Calculated properties

CuInC2O6 (R-3), external pressure of 3 GPa
functional: PBE+U
cell volume per atom: 10.7 Å3/atom

K2TaNbO6 (P4/mmm), +2% biaxial strain in the (001) plane
functional: PBEsol
cell volume per atom: 13.1 Å3/atom

Sn2Si3Ge5 (R3m), -4.5% [1-100] uniaxial strain
functional: GFN1-xTB (tight binding)
cell volume per atom: 24.7 Å3/atom

Zr3GeO8 (R-3m)
functional: rigid-ion Morse (force field)
cell volume per atom: 10.5 Å3/atom
lab value: Zr3GeO8 (I-42m): volume = 10.91 Å³/atom (diffraction)